DFT results

trigonal K6OPo2 (P-3m1) was studied in MS-B86bl, where its orientationally averaged effective hole mass (harmonic average) equals 1.139 mₑ.
trigonal GaLaSi2 (P-3m1) (on the lattice of LaAlSi2) was studied in r²SCAN (remark: without LO-TO splitting), where its highest phonon wavenumber at q = 0 (without LO–TO splitting) equals 330 cm⁻¹.
Within LDA+SOC, gamma-GaSe (R3m) is found to have a calculated smallest valence-to-conduction band gap at the same k-point of 0.711 eV. In the lab, it shows a band gap of 2.1 eV (Photoluminescence).
NaCl-type zinc(II) selenide (+3% biaxial strain in the (001) plane) was studied in HSE06, where its near-Fermi-level density of states (DOS, window half-width ≈ 0.2 eV) equals 0.173 states/eV per atom, its mean magnitude of the group velocity on the Fermi surface equals 3.726 10⁵ m/s, its strain-induced change in total energy equals 12.90 meV/atom and its half-trace of the in-plane stress tensor (compression negative) equals 3.311 GPa.